- Al3TaO7 (space group C2221): DFT (PBEsol) calculated E_gap 2.85 eV
- rhombohedral AgLiO₆Ta₂ (space group R3, No. 146), fixed NaLiTa₂O₆ cell: HSE06@PBE calculated direct band gap 4.191 eV
- trigonal As₄Si₃ (space group P31c, No. 159): PET-OMat-S (machine-learned potential) E_form 0.11 eV atom⁻¹
- MoReS₂Se₂, free-standing 2D crystal, uniaxially strained in-plane by +3%, normal to a shortest lattice vector: rSCAN (remark: doubtful) WF 5.01 eV
- rhombohedral ordered Ga₁.₅Al₀.₅O₃ (space group R3, No. 146), +1.6% biaxial (0001) strain at constant perpendicular cell length: r2SCAN+D4 harmonic average of the effective mass of holes over crystal directions 1.641 m₀, strain energy 9.151 meV per atom, average in-plane stress (tensile positive) 9.422 GPa
- W2Se3S, sheet: DFT (PBE) a-axis lattice constant 6.568 Å, unit cell dimension b 11.38 Å, mean NN distance 2.481 Å, vertical height h between the lowest and highest atoms 3.445 Å, shortest W–neighbor distance in the first coordination shell 2.414 Å, longest W–neighbour distance in the first coordination sphere 2.554 Å
- SnNbSe2Te2 (space group P3m1): rev-vdW-DF2 E_form -0.30 eV atom⁻¹
- MgO (space group Fm-3m): PET-OMat-S+D3(BJ) (machine-learned potential) V/N 9.3 Å³/atom [observed: volume = 9.34 Å³/atom (296 K, diffraction)]
- monoclinic Al₇As₆Ga₂P₃ (space group Cm, No. 8): DFT (PBEsol) V/N 22.0 Å³/atom
- monoclinic ordered Sn₀.₅Ge₀.₅O₂ (space group P2₁/c, No. 14), +1.5% biaxial (100) strain at constant perpendicular cell length: PET-OMat-S (machine-learned potential) strain energy 5.817 meV per atom, average in-plane stress (tensile positive) 5.347 GPa
- tetragonal In₂N₇Sc₅ (space group I4/mmm, No. 139), biaxial ε∥ = +2%, (110) plane: MACE-MPA-0 (machine-learned potential) V/N 12.3 Å³/atom
- trigonal ordered Ga₀.₅Al₀.₅N (space group P3m1, No. 156), biaxial ε∥ = +0.8%, (0001) plane: GLLB-SC harmonic average of the effective mass of holes over crystal directions 0.839 m₀
- rhombohedral KLiNb₂O₆ (space group R3, No. 146): DFT (PBE) (remark: doubtful: it includes the strain energy of another functional's geometry) E_form -2.47 eV atom⁻¹
- tetragonal scandium tantalate (space group P-4m2, No. 115), fixed YTaO₄ cell: DFT (PBE) (remark: doubtful) harmonic average of the effective mass of holes over crystal directions 1.828 m₀
- orthorhombic B₃N₄Sb (space group Pmm2, No. 25): PBE+D3(BJ) density ρ 3.400 g/cm³, mean NN distance 1.473 Å, a-axis lattice constant 2.663 Å, unit cell dimension b 6.341 Å, lattice parameter c 6.081 Å, ⟨d⟩ from the Sb site to its 3 NNs 2.182 Å
- WGeO4 (space group Pnna): DFT (r2SCAN) E_form -1.95 eV atom⁻¹
- monoclinic SeTe₁₁ (space group C2, No. 5): DFT (PBEsol) shortest Te–neighbor distance in the first coordination shell 2.699 Å, longest Te–neighbour distance in the first coordination sphere 2.930 Å
- NaNbO3 (space group R3m): DFT (PBEsol) density ρ 4.404 g/cm³, mean NN distance 2.020 Å, a-axis lattice constant 5.576 Å, lattice parameter c 6.883 Å, d_min(Nb–any atom) 1.889 Å [observed: NaNbO3 (lueshite, Pbcm): density = 4.44 g/cm³]
- orthorhombic Cl₄MnNa₂ (space group Pbam, No. 55), nonmagnetic calculation: PBEsol+U (remark: doubtful: it includes the strain energy of another functional's geometry) ΔE vs. FM start 4418 meV per Mn atom
- Be3ZnO4 (space group I-42m), +1.5% biaxial strain in the (001) plane: PET-MAD-S 1.6 (machine-learned potential) strain energy 2.854 meV per atom, average in-plane stress (tensile positive) 3.789 GPa
- rhombohedral HfN₄Nb₃ (space group R-3m, No. 166), pressurized to 8 GPa: DFT (PBEsol) V/N 10.5 Å³/atom
- RuO4 (space group P-43n), -1.2% biaxial strain in the (111) plane: rev-vdW-DF2 strain energy 0.737 meV per atom, average in-plane stress (tensile positive) -0.326 GPa
- rhombohedral CuGaSe₄Zn₂ (space group R3m, No. 160), biaxial ε∥ = +2%, (0001) plane: rSCAN mean density of states in a window of roughly ±0.2 eV centred on EF 0.250 states/eV per atom
- orthorhombic GeH₆Zn (space group Imma, No. 74): DFT (PBE) E_form 0.32 eV atom⁻¹
- platinum: r2SCAN+rVV10 mean density of states in a window of roughly ±0.2 eV centred on EF 1.736 states/eV per atom, average vF 4.321 10⁵ m/s, GH 56.62 GPa, E_Hill 159.2 GPa, second-order elastic constant C11 344.6 GPa, second-order elastic constant C12 252.7 GPa [observed: shear modulus = 64.1 GPa, Young's modulus = 170 GPa (fcc, 293 K), C11 = 346.7 GPa (single crystal, 300 K), C12 = 250.7 GPa (cubic, single crystal)]
- MgZn6O7 (space group C2/m), +1.2% uniaxial strain along [010]: DFT (PBEsol) average electron effective mass 0.20 m₀
- trigonal Mg₂O₃Zn (space group P-3m1, No. 164), biaxial ε∥ = +2%, (0001) plane: PET-OMat-S (machine-learned potential) strain energy 8.210 meV per atom, average in-plane stress (tensile positive) 6.507 GPa
- GaAlAs2 (space group Cc): PET-OMAD-S (machine-learned potential) energy per atom referenced to the Cm atomic arrangement -0.051 meV per atom
- SnGeSeTe (space group R3m), -1.5% biaxial strain in the (0001) plane: DFT (PBEsol) calculated direct band gap 0.248 eV
- TiTa (space group Cmmm): CHGNet 0.3.0 (machine-learned potential) lowest ω_opt(Γ) (< 0 if imaginary) 60.90 1/cm
- LiNbO3 (space group C2/m): DFT (PBEsol) (remark: doubtful: it includes the strain energy of another functional's geometry) energy per atom referenced to the R3c structure 51.23 meV per atom
- orthorhombic PtSi₂Zr (space group Pmn2₁, No. 31), +2.4% biaxial (001) strain at constant perpendicular cell length: DFT (PBEsol) mean density of states in a window of roughly ±0.2 eV centred on EF 0.301 states/eV per atom, strain energy 21.23 meV per atom, average in-plane stress (tensile positive) 8.598 GPa